Q: What does r²SCAN give for CaCu3O4 (Cmmm) (-1% uniaxial strain along [010])?
A: The volume is 12 Å³/atom.

Q: What does r²SCAN give for Ti₅Al₂C₃ MAX phase ((112̄0) biaxial strain, ε = -1%)?
A: The lattice constant a is 3.044 Å, the lattice constant c is 48.04 Å, the density is 4.226 g/cm³, the mean distance to the nearest neighbour is 2.238 Å, the shortest distance from Ti to its first shell of neighbours is 2.056 Å and the longest distance from Ti to its first shell of neighbours is 2.189 Å.
In the lab, unstrained Ti5Al2C3 (R-3m) shows a = 3.064, c = 48.23 Å (powder, X-ray diffraction).

Task: estimate the HSE06+D3(BJ) result for 1T-palladium diselenide.
Answer: elastic Debye temperature 279.0 K

Q: What does LDA give for Ge₃SSeTe (#8)?
A: The computed band gap is 0.3 eV.

Task: estimate the PET-OMat-S (machine-learned potential) result for Mg2Cu3Si-type Mn₂Co₃Ge ((112̄0) biaxial strain, ε = -1%).
Answer: volume 12 Å³/atom

Task: estimate the PBEsol result for Ga₂SbP₂As (#25).
Answer: density of states within about 0.4 eV of the Fermi level 0.424 states/eV per atom

Q: What does CAM-B3LYP give for CsVAs2O7 (C2) (+4.5% biaxial strain in the (010) plane, other dimensions held)?
A: The computed band gap is 6.8 eV.

Q: What does LDA give for Pd₂Sn₃ (#164)?
A: The density of states within about 0.2 eV of the Fermi level is 0.465 states/eV per atom.

Task: estimate the HSE06 result for Sc6AlGaO2 (Fmmm).
Answer: volume 17 Å³/atom

Q: What does LMBJ give for YLuSi2O7 (C2) (on the lattice of YLuGe2O7)?
A: The mean electron effective mass is 2.51 m_e.

Q: What does PBEsol give for Ta₂MoSi₂ (#127)?
A: The bulk modulus is 230 GPa.

Q: What does revTPSS give for Hf₃NbN (#221)?
A: The formation energy is -0.8 eV/atom.